Computed values

With DFT-PBEsol, we obtain for vacancy-ordered double perovskite Cs2PbCl6 (remark: without LO-TO splitting) a top zone-centre optical mode of 263 cm-1.

With DFT-PBEsol, we obtain for CdBiP (space group C2, monoclinic) an incompressibility of 32 GPa.

Calculations on TiS3 (space group Cmcm, orthorhombic) (+0.75% (010) biaxial strain) with HSE06+D3(BJ) yield a volume of 17.7 Å3/atom. Experiment gives unstrained TiS3 (P21/m) a volume of 18.12 Å³/atom (293 K, diffraction).

With DFT-r2SCAN, we obtain for In4AsSb3 (space group Pmm2) (-1% biaxial strain in the (001) plane) (remark: without LO-TO splitting) a top zone-centre optical mode of 205 cm-1.